According to rVV10, BaAg2SnS4 in I222 has a formation energy from the elements of -0.82 eV atom⁻¹.
At the QSGW with the vertex level, PbTlI$_{3}$ in Cmcm, orthorhombic (on the r2SCAN+rVV10 structure) shows a computed band gap of 3.61 eV. When it is measured, the band gap is 2.25 eV (single crystal).